First-principles data

compound & symmetry & functional & remark & result & observed \\
\hline
Rb$_2$TeO$_3$ & P321 & r2SCAN meta-GGA & - & density 4.174 g/cm³; mean distance to the nearest neighbour 2.214 Å; lattice constant a 6.515 Å; lattice constant c 7.501 Å; mean distance from the Rb site to its 6 nearest neighbours 2.982 Å & - \\
Li$_3$LaAs$_2$ & P$\bar{3}$m1 & HSE06 hybrid DFT & - & density 4.488 g/cm³; mean distance to the nearest neighbour 2.699 Å; lattice constant a 4.335 Å; lattice constant c 7.036 Å; mean distance from the As site to its 10 nearest neighbours 2.882 Å & a = 4.357 Å (single crystal, single-crystal X-ray diffraction) \\
Sn$_3$HfO$_8$ & Immm & r2SCAN meta-GGA & - & density 7.494 g/cm³; mean distance to the nearest neighbour 2.064 Å; lattice constant a 6.417 Å; lattice constant b 6.752 Å; lattice constant c 6.777 Å; mean distance from the Hf site to its 6 nearest neighbours 2.081 Å & - \\
Nb$_2$O$_5$ & Pmmn & rVV10 & - & density 4.374 g/cm³; mean distance to the nearest neighbour 1.876 Å; lattice constant a 3.854 Å; lattice constant b 13.08 Å; lattice constant c 4.003 Å; mean distance from the Nb site to its 5 nearest neighbours 1.988 Å & Nb2O5 (phase not stated): density = 4.5 g/cm³ \\
In$_4$SnSb & P4mm & DFT (PBEsol) & - & density 7.204 g/cm³; mean distance to the nearest neighbour 3.040 Å; lattice constant a 4.332 Å; lattice constant c 8.594 Å; mean distance from the In site to its first shell of neighbours 3.365 Å & - \\
AuSnBi & F$\bar{4}$3m & r2SCAN meta-GGA & - & density 10.69 g/cm³; mean distance to the nearest neighbour 2.980 Å; lattice constant a 6.883 Å; mean distance from the Au site to its 8 nearest neighbours 2.980 Å & - \\
Co2Zn2Ge & P-3m1 & r2SCAN meta-GGA & - & density 8.042 g/cm³; mean distance to the nearest neighbour 2.397 Å; lattice constant a 3.935 Å; lattice constant c 4.945 Å; mean distance from the Zn site to its 11 nearest neighbours 2.665 Å & - \\
CsSe & P-6m2 & r2SCAN meta-GGA & - & density 3.958 g/cm³; mean distance to the nearest neighbour 3.058 Å; lattice constant a 5.809 Å; lattice constant c 6.084 Å; mean distance from the Cs site to its 6 nearest neighbours 3.693 Å & - \\
Cd4S3Se & P3m1 & r2SCAN meta-GGA & - & density 4.946 g/cm³; mean distance to the nearest neighbour 2.558 Å; lattice constant a 4.203 Å; lattice constant c 13.71 Å; mean distance from the Cd site to its 4 nearest neighbours 2.574 Å & - \\
AlSbO$_3$ & R3m & r2SCAN meta-GGA & doubtful: two programs disagree under PBEsol & density 5.761 g/cm³ & - \\
CaPd$_2$ & Imma & DFT (PBEsol) & - & density 7.148 g/cm³; mean distance to the nearest neighbour 2.733 Å; lattice constant a 4.429 Å; lattice constant b 6.939 Å; lattice constant c 7.648 Å; mean distance from the Pd site to its 10 nearest neighbours 2.930 Å & - \\
NbCuZn & Cmcm & DFT (PBEsol) & - & density 8.642 g/cm³; mean distance to the nearest neighbour 2.509 Å; lattice constant a 3.849 Å; lattice constant b 8.649 Å; lattice constant c 5.121 Å; mean distance from the Cu site to its 9 nearest neighbours 2.563 Å & - \\
TlGa$_3$Al$_2$P$_6$ & P3m1 & r2SCAN meta-GGA & - & density 4.219 g/cm³; mean distance to the nearest neighbour 2.384 Å; lattice constant a 3.910 Å; lattice constant c 19.43 Å; mean distance from the Tl site to its 4 nearest neighbours 2.533 Å & - \\
Rb2HOCl & P21/m & r2SCAN meta-GGA & - & density 3.068 g/cm³; mean distance to the nearest neighbour 2.114 Å; lattice constant a 6.633 Å; lattice constant b 4.448 Å; lattice constant c 8.603 Å; β of the conventional cell 107.7 ° & - \\
PtCo$_2$Al & I$\bar{4}$m2 & DFT (PBEsol) & - & density 11.50 g/cm³; mean distance to the nearest neighbour 2.566 Å; lattice constant a 3.734 Å; lattice constant c 7.043 Å; mean distance from the Co site to its 12 nearest neighbours 2.591 Å & - \\
MgZn$_3$Se$_2$Te$_2$ & Amm2 & r2SCAN meta-GGA & - & density 4.941 g/cm³; mean distance to the nearest neighbour 2.540 Å; lattice constant a 4.210 Å; lattice constant b 8.492 Å; lattice constant c 11.91 Å; mean distance from the Mg site to its 4 nearest neighbours 2.650 Å & - \\